DFT results

| formula | symmetry | system | lab value | method | remark | result |
|---|---|---|---|---|---|---|
| C6H4BrNO | P21 | - | - | r²SCAN+D3(BJ) | doubtful | mh* (harmonic average over directions) 3.585 m_0 |
| gadolinium zirconate (Gd2Zr2O7) | C2/m, No. 12 | - | - | rigid-ion Morse (force field) | - | lowest zone-center optical phonon frequency (negative if imaginary) 38.05 cm-1 |
| PtNi7 | P-6m2, No. 187 | (0001) biaxial strain, ε = -1.2% | - | HSE06 | doubtful: the cells may be in different spin or electronic states, so their differences needn't come from the stated change | DOS within ~0.2 eV of EF 0.306 states/eV per atom; spin polarisation near the Fermi level -31.53 %; maximum site-projected spin moment 1.016 μ_B |
| orpiment (arsenic(III) sulfide) | P21/c, No. 14 | - | volume 23.38 Å³/atom (diffraction) | rev-vdW-DF2 | - | atomic volume 22.7 Å³ per atom |
| Ca2N2S | C2/c, No. 15 | at 8 GPa | - | r2SCAN | - | DOS within ~0.2 eV of EF 0.540 states/eV per atom |
| Ba2MgRhO6 | Fm-3m, No. 225 | - | - | PBEsol | not the ground state | net magnetization 0.25 Bohr magnetons per atom |
| Rb2Li2ZrS4 | C2 | - | - | PBEsol | doubtful | electron effective mass 1.70 m_0 |
| BaRu2BiP | I4mm, No. 107 | - | - | PET-OMAD-S (machine-learned potential) | - | VRH shear modulus G 40.34 GPa; Young's modulus (Voigt–Reuss–Hill average) 100.5 GPa; elastic constant C11 141.9 GPa; elastic constant C12 49.01 GPa; elastic constant C13 46.90 GPa; elastic constant C33 66.25 GPa |
| ordered In0.25Al0.75As0.75P0.25 | Amm2, No. 38 | - | - | HSE06 | - | computed direct gap Eg,dir 1.823 eV; mh* (harmonic average over directions) 0.242 m_0 |
| La2AsN | P4/mmm, No. 123 | -1.2% uniaxial deformation along [110] | - | SevenNet-0 (machine-learned potential) | - | atomic volume 24.3 Å³ per atom |
| CdZn2SeTe2 | P3m1, No. 156 | -0.75% uniaxial deformation along [11-20] | - | HSE06 | - | computed VBM–CBM gap 0.98 eV |
| Mg4Zn3O7 | R-3m | - | - | rigid-ion Morse (force field) | - | atomic volume 9.3 Å³ per atom |